formula & symmetry & case & functional & remark & result & experiment \\
\hline
CuLi2TeS3I & Cm & ε_biax = +2% in the (010) plane, all other strains zero & GLLB-SC & - & reciprocal of the direction-averaged inverse hole effective mass 0.770 m_0 & - \\
Zn2Cu2MgO5 & R3m & - & WC & - & DOS within ~0.2 eV of EF 0.615 states/eV per atom & - \\
LiC6 & P6/mmm & ε_biax = +3% in the (0001) plane, all other strains zero & GFN1-xTB (tight binding) & without LO-TO splitting & highest phonon wavenumber at q = 0 (without LO–TO splitting) 1188 cm⁻¹ & unstrained LiC6 (P6/mmm): highest zone-centre phonon = 1595 cm⁻¹ (Raman) \\
ordered Nb0.5Ta0.5TiSi2 & Pmm2 & - & PET-MAD-S 1.6 (machine-learned potential) & - & incompressibility 146 GPa & - \\
Co3MnNb2 & P6_3/mmc & - & PET-OMat-S (machine-learned potential) & - & atomic volume 12.9 Å³ per atom & - \\
L12 Fe3Al & Pm-3m & - & DFT (r2SCAN) & - & DOS within ~0.2 eV of EF 0.387 states/eV per atom; average electron speed at the Fermi level 3.651 10⁵ m/s; spin polarization ratio near the Fermi energy -43.86 %; maximum spin magnetic moment on a single atom 2.535 Bohr magnetons & Fe3Al (bcc, CsCl superlattice): ordered moment = 2.14 μB (for Fe, Fe II site) \\
Sn4C9Si3 & P3m1 & ε_biax = +2.4% in the (0001) plane, all other strains zero & r2SCAN+SOC & - & calculated band gap 0.00 eV & - \\
AuLiH2O2 & Pm & - & DFT-PBEsol & - & DOS within ~0.2 eV of EF 0.095 states/eV per atom & - \\